Calculated properties

Task: estimate the PW91 result for Si2GeO6 [C222] (remark: doubtful: it includes the strain energy of another functional's geometry).
Answer: formation energy -2.32 eV per atom

Q: What does PBE give for tetragonal intermetallic PtNi [P4/nmm]?
A: The formation energy is -0.04 eV per atom.
Experiment gives PtNi (P4/mmm) a formation enthalpy of -19 kJ/mol (298 K, calorimetry).

Task: estimate the r2SCAN+rVV10 result for monoclinic Bi2 Sb4 Se1 Te8 [Cm] (remark: doubtful: it includes the strain energy of another functional's geometry).
Answer: formation energy -0.19 eV per atom

Task: estimate the rev-vdW-DF2 result for monoclinic Cu2 F2 O1 [C2/m].
Answer: formation energy -1.19 eV per atom

Task: estimate the PET-OMat-S (machine-learned potential) result for HfPtSi [Pnma].
Answer: formation energy -1.10 eV per atom

Task: estimate the PET-MAD-S 1.6 (machine-learned potential) result for SnSi6Ge7 [R3m].
Answer: formation energy 0.04 eV per atom

Q: What does rSCAN give for orthorhombic lithium tantalum niobium oxide (Li2TaNbO6) [Amm2] (remark: doubtful: it includes the strain energy of another functional's geometry)?
A: The formation energy is -2.71 eV per atom.

Task: estimate the PBEsol result for Au3Si [Fm-3m].
Answer: formation energy 0.12 eV per atom

Q: What does PET-OMAD-S (machine-learned potential) give for tetragonal mercury zinc telluride (Hg3ZnTe4) [P-4m2]?
A: The formation energy is -0.19 eV per atom.

Task: estimate the revPBE result for trigonal Mo1 Re1 S3 Se1 [P3m1] (remark: doubtful: it includes the strain energy of another functional's geometry).
Answer: formation energy -0.40 eV per atom

Task: estimate the SCAN result for orthorhombic titanium vanadium oxide (TiVO4) [Pmn21] (remark: doubtful: it includes the strain energy of another functional's geometry).
Answer: formation energy -3.04 eV per atom

Q: What does MACE-MPA-0 (machine-learned potential) give for orthorhombic hafnium vanadium niobium silicide (HfVNb2Si8) [Imm2]?
A: The formation energy is -0.44 eV per atom.

Q: What does PBEsol give for tetragonal Ge1 S4 Y2 [I-4m2]?
A: The formation energy is -1.54 eV per atom.

Task: estimate the PBEsol result for orthorhombic intermetallic Pt3Cd3Sn2 [Pmm2].
Answer: formation energy -0.16 eV per atom

Task: estimate the MACE-MPA-0 (machine-learned potential) result for Hf2TiSiO8 [Cmm2].
Answer: formation energy -3.26 eV per atom

Q: What does optB88-vdW give for LiLu4AlS8 [F-43m]?
A: The formation energy is -2.06 eV per atom.

Task: estimate the PET-OMat-S (machine-learned potential) result for trigonal Al1 B2 Ga1 N4 [P3m1].
Answer: formation energy -0.73 eV per atom

Task: estimate the PBE result for tetragonal Ge2 S3 Sn1 [I4/mmm].
Answer: formation energy -0.26 eV per atom

Task: estimate the PBE result for tetragonal strontium titanium niobium oxide (Sr2TiNbO6) [I4/m].
Answer: formation energy -3.04 eV per atom

Q: What does PBE give for La4N2Te3 [Pnnm]?
A: The formation energy is -1.58 eV per atom.

Q: What does PBEsol give for cubic Mg4 O8 Si1 Sn1 [F-43m]?
A: The formation energy is -2.43 eV per atom.

Task: estimate the SevenNet-l3i5 (machine-learned potential) result for trigonal Ag1 F6 Ge1 Rb1 [P3m1].
Answer: formation energy -2.33 eV per atom

Task: estimate the PBEsol result for orthorhombic Cl1 Cs1 F1 H1 [Ima2].
Answer: formation energy -1.86 eV per atom

Task: estimate the PBE result for monoclinic Nb2 O10 P1 Ta1 [Pm].
Answer: formation energy -2.44 eV per atom

Task: estimate the PBE+U result for monoclinic lead iron oxide (PbFe4O7) [C2/c].
Answer: formation energy -1.63 eV per atom

Q: What does PBE give for cubic intermetallic Cu2NiAl [F-43m]?
A: The formation energy is -0.27 eV per atom.

Task: estimate the rev-vdW-DF2 result for hexagonal tungsten chromium selenide (WCrSe4) [P-6m2].
Answer: formation energy -0.51 eV per atom

Q: What does r2SCAN give for trigonal Fe1 Ge2 Se1 Te2 [P3m1] (remark: not the ground state)?
A: The formation energy is 0.03 eV per atom.

Q: What does PBE give for trigonal cadmium zinc sulfide (CdZnS2) [P3m1] (remark: doubtful: it includes the strain energy of another functional's geometry)?
A: The formation energy is -0.70 eV per atom.

Task: estimate the PET-OMat-S (machine-learned potential) result for rhombohedral Ge3 Hf3 N8 [R3].
Answer: formation energy -0.72 eV per atom

Task: estimate the r2SCAN result for trigonal intermetallic Fe3Co10Mn [P3m1] (remark: doubtful: it includes the strain energy of another functional's geometry).
Answer: formation energy 0.13 eV per atom

Q: What does LDA give for cubic Ba2AlTaO6 (barium aluminum tantalate) [Fm-3m] (starting from the R-3 structure)?
A: The formation energy is -3.42 eV per atom.